DFT results

Formula  Space group  Theory  Remark  E_form [eV per atom]  expt.
Hf2Mo5N7  C2/m  RPBE  doubtful: it includes the strain energy of another functional's geometry  -0.4  -
Zr3S4Se2  P-3m1, #164  PBE+D3(BJ)  -  -1.6  -
HfMoO5  I4mm  WC  doubtful: it includes the strain energy of another functional's geometry  -2.5  -
Ca3Zn2O5  R-3m, #166  MACE-MPA-0 (machine-learned potential)  -  -2.4  -
Pt3Au  Pm-3m, #221  revPBE  -  0.1  -
rocksalt scandium monoantimonide  Fm-3m, #225  DFT (PBE)  -  -0.9  formation enthalpy = -224 kJ/mol (298 K, direct synthesis calorimetry)
VTiSi  F-43m, #216  DFT (r2SCAN)  doubtful  0.2  -
LaFeCrO4  R3m, #160  DFT (PBE)  -  -2.1  -
ZrMoN2  P-6m2, #187  DFT (PBEsol)  -  -1.1  -
Ta3W2C5  R-3m  DFT (LDA)  doubtful: it includes the strain energy of another functional's geometry  -0.4  -
ZrGeCSi  P3m1, #156  PET-OMAD-S (machine-learned potential)  -  -0.1  -
Mn4CoB2Si  I4/mcm, #140  DFT (PBE)  -  -0.4  -
cesium hexachlorobismuthate(III)  Fm-3m, #225  DFT (PBEsol)  -  -1.7  -
Pb2SSe  R-3m  SCAN  doubtful: it includes the strain energy of another functional's geometry  -0.6  -
SnPtS2Se2  P2/m  PBE+D3(BJ)  -  -0.5  -
TiPtS2Se2  P2/m, #10  PBE+D3(BJ)  -  -0.8  -
Na2ZnVF7  Imma, #74  PBE+U  -  -3.0  -
BiInO3  R32  DFT (PBEsol)  -  -1.4  -
Ga2SbB3N6  P3m1  WC  doubtful: it includes the strain energy of another functional's geometry  -0.2  -
ordered In0.25Ga0.75Te  P3m1, #156  optB88-vdW  doubtful: it includes the strain energy of another functional's geometry  -0.3  -
Al4TeSeS2  P3m1, #156  MACE-MPA-0+D3(BJ) (machine-learned potential)  -  -0.6  -
magnesium metastannate  R32, #155  PBE+D3  doubtful: it includes the strain energy of another functional's geometry  -2.0  -
W3TaSe3Te5  Pm  DFT (LDA)  doubtful: it includes the strain energy of another functional's geometry  -0.3  -
TlGaSSe  P-6m2, #187  DFT (LDA)  doubtful: it includes the strain energy of another functional's geometry  -0.4  -
LuGdO3  P3m1  MACE-MPA-0 (machine-learned potential)  -  -3.7  -
In3AlPSb3  Pmm2, #25  DFT (PBE)  -  -0.1  -
NbTaCo2  P4/mmm  WC  doubtful: it includes the strain energy of another functional's geometry  0.0  -
In2GaAlS6  R3  DFT (PBE)  -  -0.6  -
ordered Sn0.25Si0.75O2  Cmmm, #65  DFT (PBEsol)  -  -2.5  -
Pd2Ni3  I4/mmm, #139  SevenNet-0 (machine-learned potential)  doubtful: it relaxed to a cell whose proportions differ from the given one's by over 8%  0.0  -
ordered Sn1.5Ge0.5C  Cmc21, #36  DFT (PBE)  -  0.8  -
MnFe3  P-6m2, #187  SevenNet-l3i5 (machine-learned potential)  -  -0.1  -